Calculated properties

niobium(IV) telluride (P-6m2, No. 187) by r²SCAN+D3(BJ) => lattice parameter a 3.688 Å, unit-cell edge length c 27.14 Å, ρ_calc 7.232 g/cc, mean nearest-neighbor separation 2.794 Å, average distance from Nb to its 6 nearest neighbors 2.796 Å; vs experimental value: NbTe2 (hexagonal): density 7.6 g/cm³ (298 K)
Pb2Bi2S5, sheet by r²SCAN+rVV10 => lattice parameter a 4.083 Å, mean nearest-neighbor separation 2.850 Å, thickness t measured between outermost atomic centres 13.55 Å
Mg4TiIn (Amm2, No. 38) by DFT-PBEsol => lattice parameter a 5.006 Å, unit-cell parameter b 3.097 Å, unit-cell edge length c 16.40 Å, ρ_calc 3.395 g/cc, mean nearest-neighbor separation 3.052 Å, average distance from Mg to its 12 nearest neighbors 3.108 Å
Po2Bi2S, sheet by HSE06+D3 => lattice parameter a 4.289 Å, mean nearest-neighbor separation 3.040 Å, thickness t measured between outermost atomic centres 7.108 Å
caesium manganese bromide (P63/mmc, No. 194) by hybrid DFT (HSE06) (remark: not the ground state) => lattice parameter a 7.779 Å, unit-cell edge length c 6.607 Å, ρ_calc 4.102 g/cc, mean nearest-neighbor separation 2.938 Å, average distance from Mn to its 6 nearest neighbors 2.700 Å; vs experimental value: a = 7.609 Å (CsNiCl3 type), density 4.34 g/cm³ (CsNiCl3 type, X-ray density)
Ni2SnTe2, sheet by r²SCAN+D3(BJ) => lattice parameter a 3.788 Å, mean nearest-neighbor separation 2.548 Å, thickness t measured between outermost atomic centres 5.316 Å
copper(I) dicyanamide (Cmcm, No. 63) by HSE06+D3 (remark: doubtful: two programs disagree under rev-vdW-DF2) => lattice parameter a 3.610 Å; vs experimental value: a = 3.563, b = 6.111, c = 15.259 Å (293 K, powder X-ray diffraction, on the paper's own axes)
TiTaRe4 (F-43m, No. 216) by DFT (r2SCAN) => lattice parameter a 7.295 Å, ρ_calc 16.66 g/cc, mean nearest-neighbor separation 2.724 Å, average distance from Re to its 6 nearest neighbors 2.579 Å
LaPtGe2 (Cmcm, No. 63) by DFT (r2SCAN) => lattice parameter a 4.417 Å, unit-cell parameter b 17.30 Å, unit-cell edge length c 4.432 Å, ρ_calc 9.404 g/cc, mean nearest-neighbor separation 2.692 Å, average distance from Pt to its 5 nearest neighbors 2.518 Å; vs experimental value: a = 4.377, b = 17.186, c = 4.394 Å (X-ray diffraction, on the paper's own axes)
WSiO4 (I41md, No. 109) by DFT (r2SCAN) => lattice parameter a 6.121 Å, unit-cell edge length c 6.057 Å, ρ_calc 8.077 g/cc, mean nearest-neighbor separation 1.789 Å, average distance from W to its 6 nearest neighbors 2.025 Å
Y2AuMg (Fm-3m) by DFT (r2SCAN) => lattice parameter a 7.338 Å, ρ_calc 6.709 g/cc, mean nearest-neighbor separation 3.177 Å, average distance from Au to its 8 nearest neighbors 3.177 Å
NbS2H, sheet by HSE06+D3 => lattice parameter a 3.299 Å, thickness t measured between outermost atomic centres 3.244 Å
cadmium carbodiimide (R-3m, No. 166) by hybrid DFT (HSE06) => lattice parameter a 3.570 Å, unit-cell edge length c 14.49 Å, ρ_calc 4.748 g/cc, mean nearest-neighbor separation 1.513 Å, average distance from Cd to its 6 nearest neighbors 2.381 Å; vs experimental value: a = 3.532, c = 14.555 Å (diffraction)
SrLaCo (Cmcm) by DFT (r2SCAN) => lattice parameter a 4.034 Å, unit-cell parameter b 25.13 Å, unit-cell edge length c 3.992 Å, ρ_calc 4.685 g/cc, mean nearest-neighbor separation 3.051 Å, average distance from Co to its 2 nearest neighbors 2.249 Å
PbMgSnTe3 (P3m1, No. 156) by DFT-PBEsol => lattice parameter a 4.407 Å, unit-cell edge length c 10.78 Å, ρ_calc 6.711 g/cc, mean nearest-neighbor separation 3.071 Å, average distance from Te to its 6 nearest neighbors 3.118 Å
ordered In0.5Ga0.5Se, sheet, two monolayers in the same orientation, selenium above gallium by r²SCAN+D3(BJ) => lattice parameter a 3.878 Å, mean nearest-neighbor separation 2.555 Å, thickness t measured between outermost atomic centres 13.38 Å, distance between the centres of the two layers 8.313 Å
Ti3In (Pmmn, No. 59) by DFT (r2SCAN) => lattice parameter a 4.789 Å, unit-cell parameter b 5.710 Å, unit-cell edge length c 5.279 Å, ρ_calc 5.946 g/cc, mean nearest-neighbor separation 2.837 Å, average distance from In to its 12 nearest neighbors 2.954 Å
silicon(IV) selenide (Ibam, No. 72) by HSE06+D3 => lattice parameter a 5.889 Å, unit-cell parameter b 10.44 Å, unit-cell edge length c 5.852 Å, ρ_calc 3.435 g/cc, mean nearest-neighbor separation 2.275 Å, average distance from Se to its 2 nearest neighbors 2.275 Å; vs experimental value: a = 6.003 Å (quoted from Pearson's Handbook, on the paper's own axes), density 3.65 g/cm³
ErHCl, sheet, two monolayers in the same orientation, chlorine above hydrogen by rVV10 => lattice parameter a 3.804 Å, thickness t measured between outermost atomic centres 15.25 Å, distance between the centres of the two layers 9.066 Å
Fe2InS2 (I4/mmm) by DFT-PBEsol => lattice parameter a 3.615 Å, unit-cell edge length c 12.57 Å, ρ_calc 5.874 g/cc, mean nearest-neighbor separation 2.366 Å, average distance from Fe to its 4 nearest neighbors 2.149 Å
ZrIr2Si (Cmcm) by DFT (r2SCAN) => lattice parameter a 3.728 Å, unit-cell parameter b 9.656 Å, unit-cell edge length c 6.913 Å, ρ_calc 13.45 g/cc, mean nearest-neighbor separation 2.511 Å, average distance from Si to its 9 nearest neighbors 2.569 Å
β-W-type Nb3In by DFT (r2SCAN) => lattice parameter a 5.307 Å, ρ_calc 8.742 g/cc, mean nearest-neighbor separation 2.732 Å, average distance from In to its 12 nearest neighbors 2.967 Å; vs experimental value: a = 5.303 Å (A15, high-pressure phase)
RuRhCo (Pmm2, No. 25) by DFT-PBEsol => lattice parameter a 2.631 Å, unit-cell parameter b 3.644 Å, unit-cell edge length c 7.819 Å, ρ_calc 11.65 g/cc, mean nearest-neighbor separation 2.561 Å, average distance from Ru to its 12 nearest neighbors 2.613 Å
MnSeTe, sheet, two layers, parallel, Se over Te by r²SCAN+rVV10 => lattice parameter a 3.654 Å, mean nearest-neighbor separation 2.557 Å, thickness t measured between outermost atomic centres 9.775 Å, distance between the centres of the two layers 6.779 Å